When hexagonal NaLuO2 (sodium lutetium oxide) (#194) (under 4 GPa) is calculated with PBEsol, the cell volume per atom is 12.6 Å^3/atom. We ran PBEsol on monoclinic V2CdZnCu2O8 (#12) and found that its cell volume per atom is 11.5 Å^3/atom. We ran MACE-MPA-0 (machine-learned potential) on tetragonal Mg2MoPt3 intermetallic (#123) and found that its VRH shear modulus G is 81.69 GPa, its E_VRH is 211.0 GPa, its c11 is 289.9 GPa, its c12 is 93.61 GPa, its c13 is 132.7 GPa and its c33 is 221.7 GPa. When cubic SrPdCd4 intermetallic (#216) is calculated with PBEsol, the formation energy from the elements is -0.22 eV per atom. We ran PBEsol on tetragonal ScPt5Si (scandium platinum silicide) (#123) and found that its lowest zone-centre optic mode frequency (negative when imaginary) is 83.22 1/cm, its e-ph resistivity at room temperature (I ∥ ab) is 10.03 uOhm cm, its c-axis electron-phonon resistivity at room temperature is 15.06 uOhm cm, its electron-phonon coupling strength λ is 0.185 and its electronic mean free path ℓ at room temperature is 18.25 nm. When MgK2ZnH5F (I4mm) is calculated with PBEsol (remark: doubtful), the average electronic part of the relative permittivity is 4.039 and the directionally averaged long-wavelength refractive index is 2.010. When trigonal PtZrSe3Te (#156) is calculated with r2SCAN+rVV10, the formation energy from the elements is -0.99 eV per atom. We ran LDA on orthorhombic Zn2PtO4 (zinc platinum oxide) (#65) (remark: doubtful: it includes the strain energy of another functional's geometry) and found that its formation energy from the elements is -1.28 eV per atom. When orthorhombic Al4Ga2Sb3As3 (#25) is calculated with r2SCAN, the volumetric mass density is 4.458 g/cm3, the nearest-neighbor distance averaged over all atoms is 2.544 Å, the lattice constant a is 4.191 Å, the b-axis length is 4.192 Å, the lattice parameter c is 17.75 Å and the avg. NN distance at the Sb site (4 neighbors) is 2.632 Å. When hexagonal ZrPtGa intermetallic (#194) is calculated with HSE06, the cell volume per atom is 17.1 Å^3/atom. We ran PBEsol on orthorhombic La2InSi2 (lanthanum indium silicide) (#71) (remark: without LO-TO splitting) and found that its maximum zone-center phonon frequency (no LO-TO splitting) is 373 1/cm. We ran HSE06 on tetragonal SrLaGe4 (strontium lanthanum germanide) (#119) and found that its density of electronic states g(E) within roughly 0.2 eV on either side of the Fermi level is 0.299 states/eV per atom. In the lab, HfSi (Pnma) shows a formation enthalpy of -0.737 eV/atom (298 K). When FeB-type HfSi is calculated with r2SCAN-L, the formation energy from the elements is -0.75 eV per atom. We ran PET-OMAD-S+D3(BJ) (machine-learned potential) on triclinic InPS3Se (#1) (+3% strain applied along the [001] axis) and found that its E(ε) − E(0) is 2.423 meV atom⁻¹ and its uniaxial tensile stress (negative in compression) is 1.121 GPa. When triclinic MgZnHg2O4 (magnesium zinc mercury oxide) (#2) is calculated with HLE17, the effective mass of electrons is 0.44 m_0. We ran rev-vdW-DF2 on orthorhombic Sr3BaH4P4 (#44) and found that its cell volume per atom is 23.1 Å^3/atom. When CsCaCl3 (P4/mbm) is calculated with DD-r2SCANH, the calculated energy gap is 8.79 eV. When Nb2IrCu (P4/mmm) (on the lattice of Nb2IrPd) is calculated with MS2, the density of electronic states g(E) within roughly 0.2 eV on either side of the Fermi level is 0.893 states/eV per atom and the ⟨v_F⟩ is 4.445 10⁵ m/s. When Sr2CuO3 (Immm) is measured, the volume is 14.54 Å³/atom (diffraction). When Sr2CuO3 (Immm) is calculated with rev-vdW-DF2, the cell volume per atom is 14.6 Å^3/atom. We ran r2SCAN on cubic Mn2FeZn intermetallic (#216) and found that its volumetric mass density is 6.966 g/cm3, its nearest-neighbor distance averaged over all atoms is 2.615 Å, its lattice constant a is 6.040 Å and its avg. NN distance at the Zn site (8 neighbors) is 2.615 Å. We ran PBEsol on cubic RuPdP (ruthenium palladium phosphide) (#216) and found that its bulk modulus is 237 GPa. Experiment gives ReSi (P213) a formation enthalpy of -52.718 kJ/mol. We ran RPA@r2SCAN on cubic ReSi (rhenium silicide) (#198) and found that its formation energy from the elements is -0.25 eV per atom. When Ti2RhPtGa2 (P-6m2) (+2.4% biaxial strain in the (0001) plane) is calculated with PBEsol, the lowest zone-centre optic mode frequency (negative when imaginary) is 63.24 1/cm. When cubic Be4IrTl intermetallic (#216) is calculated with PET-OMAD-S (machine-learned potential), the bulk modulus is 158 GPa. We ran evGW@r2SCAN on rhombohedral Al3InS6 (aluminum indium sulfide) (#146) (lattice fixed to that of Sc3InS6) and found that its calculated energy gap is 2.24 eV. We ran PBEsol on vacancy-ordered double perovskite Cs2ZrBr6 (Fm-3m) and found that its total (electronic + ionic) dielectric constant is 7.6. We ran r2SCAN on monoclinic Rh2Fe2Ba2SbAs3 (#5) and found that its cell volume per atom is 21.6 Å^3/atom. When tetragonal SnMg2GeAs4 (#82) is calculated with LDA (remark: doubtful: it includes the strain energy of another functional's geometry), the formation energy from the elements is -0.26 eV per atom. Experimentally, unstrained C (diamond, Fd-3m) has a highest zone-centre phonon of 1332 cm⁻¹ (single crystal, Raman). When C (Fd-3m) (-1.2% uniaxial strain along [111]) is calculated with r2SCAN (remark: without LO-TO splitting), the maximum zone-center phonon frequency (no LO-TO splitting) is 1360 1/cm. When TlCaRhI6 (P312) is calculated with HSE06, the formation energy from the elements is -1.00 eV per atom. When trigonal GaPbO3 (gallium lead oxide) (#162) is calculated with GW (G0W0 from HSE06) (remark: doubtful), the calculated energy gap is 1.01 eV. We ran HSE06 on trigonal NaLi2AcP2 (sodium lithium actinium phosphide) (#164) ((0001) biaxial strain, ε = -1.5%) and found that its calculated E_g^dir is 1.774 eV.